Computed values

PET-MAD-S 1.6 (machine-learned potential) run on NbW3Ru2C3 in #156 finished: bulk modulus K = 268 GPa
GGA-PBEsol run on Pd2Pt3Ag4 in Fmm2 finished: bulk modulus K = 186 GPa
PET-OMAD-S (machine-learned potential) run on AlB4N3P2 in #160 finished: bulk modulus K = 214 GPa
GGA-PBEsol run on TaMoCN in #44 finished: bulk modulus K = 366 GPa
PET-MAD-S 1.6 (machine-learned potential) run on Mg2Cd2Se3S in #1 finished: bulk modulus K = 47 GPa
r2SCAN meta-GGA run on CoInSi in #11 finished: bulk modulus K = 129 GPa
r2SCAN meta-GGA run on Zn2Sn2Se3Te in #8 finished: bulk modulus K = 17 GPa
GGA-PBEsol run on CaAg5 in F-43m finished: bulk modulus K = 85 GPa
GGA-PBEsol run on Cs2PdO2 in Cmc21 finished: bulk modulus K = 55 GPa
DFT-LDA run on MgPtIn in #216 finished: bulk modulus K = 101 GPa
DFT-LDA run on Ga2Al3Bi5 in #119 finished: bulk modulus K = 47 GPa
PET-OMAD-S (machine-learned potential) run on ZrAuAl in #216 finished: bulk modulus K = 131 GPa
r2SCAN meta-GGA run on ZrO2 in P42/nmc, at 20 GPa finished: bulk modulus K = 290 GPa; vs measured: ZrO2 (P21/c): bulk modulus = 159 GPa (powder, 298 K, synchrotron X-ray diffraction under hydrostatic pressure)
GGA-PBEsol run on In2SnTe in I-42d finished: bulk modulus K = 36 GPa
GGA-PBEsol run on Pb5S4Se in #139 finished: bulk modulus K = 59 GPa
PET-OMat-S (machine-learned potential) run on InAlGa2P2Bi2 in Amm2 finished: bulk modulus K = 48 GPa
PET-OMAD-S (machine-learned potential) run on SrLaAgSe3 in #12 finished: bulk modulus K = 40 GPa
GGA-PBEsol run on Mg2Nb2O7 in C2/m finished: bulk modulus K = 107 GPa
HSE12s run on Ta5Pt in #65 finished: bulk modulus K = 228 GPa
r2SCAN meta-GGA run on AgCuAl4 in #124 finished: bulk modulus K = 102 GPa
r2SCAN meta-GGA run on LaY2In3 in P4/mmm finished: bulk modulus K = 58 GPa
PET-OMAD-S (machine-learned potential) run on MgZr2C in #166 finished: bulk modulus K = 77 GPa
GGA-PBEsol run on TlMgAlCl6 in P312 finished: bulk modulus K = 23 GPa
PET-MAD-S 1.6 (machine-learned potential) run on In7P2As2Sb3 in I-4m2 finished: bulk modulus K = 52 GPa
HSE06 hybrid DFT run on Fe3MgSn2 in P6/mmm (remark: doubtful) finished: bulk modulus K = 71 GPa
PET-OMat-S+D3(BJ) (machine-learned potential) run on Sr3Se2Te in P-3m1 finished: bulk modulus K = 42 GPa
DFT-LDA run on Rh3P3ICl5 in #157 finished: bulk modulus K = 39 GPa
GGA-PBEsol run on AlGa4Sb2As3 in Cm finished: bulk modulus K = 62 GPa
PET-OMAD-S (machine-learned potential) run on Cs2Ca2AsP in P4mm finished: bulk modulus K = 23 GPa
AFQMC run on ZnTe in F-43m, at 2 GPa finished: bulk modulus K = 61 GPa; vs measured: ZnTe (zincblende, F-43m) at ambient pressure: bulk modulus = 51 GPa
PET-OMat-S (machine-learned potential) run on Mn3Ga2Al in #65 finished: bulk modulus K = 114 GPa
r2SCAN+rVV10 run on GeSbS3 in #160 finished: bulk modulus K = 39 GPa